First-principles data

C30H28N2O14Zn3 (space group P-1, #2)
functional: r²SCAN+rVV10
rate of change of the band gap with pressure: -66.1 meV/GPa
computed volumetric deformation potential of the energy gap: 1.16 eV
computed V(∂E_g^dir/∂V): 1.18 eV
inverse volume compressibility: 17.5 GPa

CsMg2Zn2P3 (space group Pmmm, #47)
functional: r2SCAN
rate of change of the band gap with pressure: 3.6 meV/GPa
computed volumetric deformation potential of the energy gap: -0.13 eV
computed V(∂E_g^dir/∂V): -0.13 eV
inverse volume compressibility: 35.8 GPa

MnF2 (space group Pbcn)
functional: r²SCAN+U
rate of change of the band gap with pressure: -5.1 meV/GPa
computed volumetric deformation potential of the energy gap: 0.40 eV
computed V(∂E_g^dir/∂V): -0.14 eV
d ln μ/d ln V of the magnetic moment μ: 0.05
inverse volume compressibility: 79.2 GPa
experimental value: MnF2 (P42/mnm): bulk modulus = 88.3 GPa (single crystal, Voigt-Reuss-Hill average of measured single-crystal constants)

LiMgAlH6 (space group P321, #150)
functional: r2SCAN
rate of change of the band gap with pressure: 80.5 meV/GPa
computed volumetric deformation potential of the energy gap: -3.82 eV
computed V(∂E_g^dir/∂V): -3.78 eV
inverse volume compressibility: 47.5 GPa

Li2GeTeO6 (space group R3, #146)
functional: r2SCAN
rate of change of the band gap with pressure: 43.2 meV/GPa
computed volumetric deformation potential of the energy gap: -3.36 eV
computed V(∂E_g^dir/∂V): -3.61 eV
inverse volume compressibility: 77.9 GPa

Cu2HfTe3 (space group C2/m, #12)
functional: r2SCAN
rate of change of the band gap with pressure: -60.5 meV/GPa
computed volumetric deformation potential of the energy gap: 2.70 eV
computed V(∂E_g^dir/∂V): 2.28 eV
inverse volume compressibility: 44.7 GPa

Ag3CuO2 (space group R-3m)
functional: r2SCAN
rate of change of the band gap with pressure: 5.5 meV/GPa
computed volumetric deformation potential of the energy gap: -0.45 eV
computed V(∂E_g^dir/∂V): -0.45 eV
inverse volume compressibility: 82.0 GPa

NiIn2Se4 (space group P1, #1)
functional: r²SCAN+rVV10
rate of change of the band gap with pressure: -41.9 meV/GPa
computed volumetric deformation potential of the energy gap: 1.61 eV
computed V(∂E_g^dir/∂V): 1.06 eV
d ln μ/d ln V of the magnetic moment μ: 0.23
inverse volume compressibility: 38.4 GPa